DFT results

Within r²SCAN+U, CoSn(BO$_{3}$)$_{2}$ in R$\bar{3}$ is found to have a formation energy of -2.21 eV atom⁻¹.

Within DFT-r2SCAN, the strontium bismuth copper sulfide SrBiCuS$_{3}$ in Pmmn is found to have a formation energy of -1.01 eV atom⁻¹.

Within r²SCAN+rVV10, the francium yttrium bromide Fr$_{2}$YBr$_{5}$ in P4/mmm is found to have a formation energy of -2.10 eV atom⁻¹.

Within DFT-r2SCAN, NaCl-type lanthanum mononitride is found to have a formation energy of -1.52 eV atom⁻¹. Experimentally, it has a formation enthalpy of -299.4 kJ/mol (298 K).

intermetallic Sc$_{5}$In$_{3}$ in P6$_{3}$/mcm was studied in DFT-PBE, where its formation energy equals -0.36 eV atom⁻¹.

TiS$_{2}$I$_{2}$ in C2/m was studied in r²SCAN+rVV10, where its formation energy equals -0.88 eV atom⁻¹.

Within DFT-PBE, copper vanadium telluride in P$\bar{4}$3m is found to have a formation energy of -0.24 eV atom⁻¹.

lead bismuth oxyiodide in Cmcm was studied in r²SCAN+rVV10, where its formation energy equals -1.27 eV atom⁻¹.

Within r²SCAN+U, KTiF4 in Immm is found to have a formation energy of -3.50 eV atom⁻¹.

the lithium scandium sulfide LiScS$_{2}$ in Cm was studied in DFT-r2SCAN, where its formation energy equals -2.01 eV atom⁻¹.

CsTlHfF6 in P-3 was studied in DFT-r2SCAN, where its formation energy equals -3.43 eV atom⁻¹.

Within DFT-r2SCAN, Zr2Ni7 in C2/m is found to have a formation energy of -0.40 eV atom⁻¹. Experiment gives it a formation enthalpy of -413.4 kJ/mol (powder, calorimetry).

strontium diazide in Fddd was studied in DFT-r2SCAN, where its formation energy equals -0.23 eV atom⁻¹. As measured, it has a formation enthalpy of 8.8 kJ/mol (298 K).

Ruddlesden-Popper distrontium titanate was studied in DFT-HSE06, where its formation energy equals -3.16 eV atom⁻¹. Experiment gives it a formation enthalpy of -2309.2 kJ/mol (298 K).

3R beta-indium sesquiselenide was studied in DFT-PBE, where its formation energy equals -0.48 eV atom⁻¹. Experimentally, In2Se3 (hexagonal) has a formation enthalpy of -343 kJ/mol, or -0.711 eV/atom.

Within DFT-r2SCAN, the rubidium copper cobalt sulfide RbCuCoS$_{2}$ in I$\bar{4}$m2 is found to have a formation energy of -0.75 eV atom⁻¹.

terbium oxysulfide in P$\bar{3}$m1 was studied in r²SCAN+rVV10, where its formation energy equals -3.59 eV atom⁻¹. Experiment gives it a formation enthalpy of -1763 kJ/mol (powder, average of compiled experimental values).

TcO(SO$_{4}$) in C2/c was studied in DFT-r2SCAN, where its formation energy equals -1.41 eV atom⁻¹.

the radium gold tin telluride RaAu$_{2}$SnTe$_{4}$ in I222 was studied in r²SCAN+rVV10, where its formation energy equals -0.60 eV atom⁻¹.

Within DFT-r2SCAN, intermetallic LiCoSn$_{4}$ in I4/mcm is found to have a formation energy of -0.04 eV atom⁻¹.

the chromium iron aluminum boride CrFe$_{2}$AlB$_{4}$ in Pmmm was studied in DFT-PBEsol, where its formation energy equals -0.44 eV atom⁻¹.

Within DFT-r2SCAN, LuScNi2 in Fm-3m is found to have a formation energy of -0.43 eV atom⁻¹.

the chromium iridium oxide CrIrO$_{4}$ in P$\bar{4}$2$_{1}$m was studied in DFT-PBE, where its formation energy equals -1.35 eV atom⁻¹.

manganic oxide in P2$_{1}$/c was studied in DFT-r2SCAN, where its formation energy equals -2.02 eV atom⁻¹. When Mn2O3 (cubic, Ia-3) is measured, the formation enthalpy is -959 kJ/mol.

Within DFT-PBE, LaYAl2O6 in P21/m is found to have a formation energy of -3.26 eV atom⁻¹.

Within r²SCAN+U, the nickel hafnium oxide Ni$_{2}$HfO$_{4}$ in Fd$\bar{3}$m is found to have a formation energy of -2.25 eV atom⁻¹.

Within r²SCAN+rVV10, BiBeI4 in P422 is found to have a formation energy of -0.49 eV atom⁻¹.

Within HSEsol, the sodium arsenide NaAs in P2$_{1}$2$_{1}$2$_{1}$ is found to have a formation energy of -0.44 eV atom⁻¹. When it is measured, the formation enthalpy is -0.499 eV/atom (single crystal, 298.15 K).

the mercury platinum iodide HgPt$_{2}$I$_{6}$ in P$\bar{1}$ (non-spin-polarized) was studied in r²SCAN+rVV10, where its formation energy equals -0.18 eV atom⁻¹.

LiBe2AlS4 in Pc was studied in DFT-PBE, where its formation energy equals -1.15 eV atom⁻¹.

the copper nickel fluoride CuNiF$_{5}$ in P$\bar{1}$ was studied in r²SCAN+U, where its formation energy equals -1.83 eV atom⁻¹.

LiAlCrVO7 in P1 was studied in r²SCAN+U, where its formation energy equals -2.41 eV atom⁻¹.